Computed values

Task: estimate the r²SCAN result for hexagonal V4GaC3 in P6_3/mmc.
Answer: magnetic moment per atom 0.00 μ_B/atom

Q: What does r²SCAN give for tetragonal Hf2NbAl in P4/mmm?
A: The shear modulus G is 47 GPa and the Young's modulus is 124 GPa.

Q: What does r²SCAN give for monoclinic Mg7Pd2Ga2 in C2/m?
A: The formation enthalpy is -0.38 eV per atom.

Q: What does r2SCAN+U, with HSE06's ε∞ give for monoclinic TlCr(SO4)2 in C2/m?
A: The ε_s is 9.2.

Task: estimate the r²SCAN result for tetragonal KLi4Pb8 in I4/mmm.
Answer: volumetric mass density 8.02 g/cm³, E_hull (compound itself excluded from the hull) 18 meV atom⁻¹, cohesion energy 2.53 eV per atom and DOS(E_F) 0.30 per eV per atom

Task: estimate the HSE06 result for SrTiGeO5 in P21/c.
Answer: computed E_g 4.59 eV

Q: What does r²SCAN give for orthorhombic titanium diphosphide in Pnma?
A: The atomic volume is 14.2 A^3/atom.

Q: What does HSE06 give for Ag2CdSiS4 in Pmn21?
A: The computed E_g (direct) is 2.23 eV.
In the lab, it shows a band gap of 2.56 eV (powder, diffuse reflectance).